Ge2N2O [Cmc2_1] by vdW-DF => volume 14.5 Å³ per atom [experiment: volume = 13.68 Å³/atom (diffraction)]
Pt2Au2CdGe [P-6m2], at 1.5 GPa by DFT (PBE) => volume 17.2 Å³ per atom
Mo2Se3Te [P3m1], -1.5% isotropic strain within the (0001) plane by PET-OMat-S+D3(BJ) (machine-learned potential) => energy relative to the unstrained cell 5.942 meV/atom, mean in-plane stress, positive in tension -3.118 GPa
CoAg [P6_3/mmc], ferromagnetic (11-20) planes stacked antiferromagnetically by DFT (PBE) => density of states within about 0.4 eV of the Fermi level 1.544 states/eV per atom, largest spin moment on one atom 1.637 μB, energy relative to the ferromagnetic start 192.1 meV per Co atom
IrCu5 [R-3m], under 3 GPa by optB86b-vdW => density of states within about 0.2 eV of the Fermi level 0.591 states/eV per atom
clausthalite (lead(II) selenide) by DFT (PBEsol) => shear modulus (Hill average) 30.42 GPa, Young's modulus (Hill average) 76.83 GPa, elastic constant C11 139.2 GPa, elastic constant C12 11.42 GPa, elastic constant C44 17.57 GPa, Poisson's ratio (Hill average) 0.263 [experiment: shear modulus = 25.3 GPa (300 K, ultrasonic pulse-echo), Young's modulus = 65.2 GPa (rock salt, ultrasonic sound velocity), C11 = 123.7 GPa (300 K), C12 = 19.3 GPa (rock salt, 298 K), C44 = 16.42 GPa (rock salt, 195.8 K), Poisson's ratio = 0.29 (300 K, from measured sound speeds, ultrasonic pulse-echo)]
Ba2FeSnO6 [Cmmm] by PET-OMat-S (machine-learned potential) (remark: doubtful) => shear modulus (Hill average) 79.24 GPa, Young's modulus (Hill average) 195.1 GPa, energy relative to the P4/mmm structure 0.17 meV/atom, Poisson's ratio (Hill average) 0.231, longitudinal speed of sound in a polycrystal 5.911 km/s, transverse speed of sound in a polycrystal 3.497 km/s
TiB12C2 [R-3m] by DFT (PBEsol) => density 2.936 g/cm³, mean distance to the nearest neighbour 1.668 Å, lattice constant a 5.551 Å, lattice constant c 12.82 Å, mean distance from the Ti site to its 2 nearest neighbours 1.932 Å
Pd6MnO8 [Fm-3m], constrained to the Ni6MnO8 lattice by DFT (PBE) => density of states within about 0.4 eV of the Fermi level 0.562 states/eV per atom, spin polarisation near the Fermi level -18.28 %, largest spin moment on one atom 2.493 μB
Ca3NiReSe7 [I4mm] by DFT (PBEsol) => density of states within about 0.4 eV of the Fermi level 0.557 states/eV per atom
zirconium mononitride [Fm-3m], under 9 GPa by DFT (PBEsol) => lattice constant a 4.504 Å, density 7.649 g/cm³, mean distance to the nearest neighbour 2.252 Å, mean distance from the Zr site to its 6 nearest neighbours 2.252 Å [experiment: ZrN (NaCl type, Fm-3m) at ambient pressure: a = 4.567 Å, density = 7.349 g/cm³ (X-ray density)]
Sc3AlGaN5 [Imm2], +2.25% isotropic strain within the (010) plane by r2SCAN meta-GGA (remark: without LO-TO splitting) => top optical phonon 656 cm⁻¹